DFT results

With PBE, we obtain for InNbO4 (Cmmm) a volume of 12.7 Å^3/atom. Experiment gives InNbO4 (P2/c) a volume of 11.96 Å³/atom (diffraction).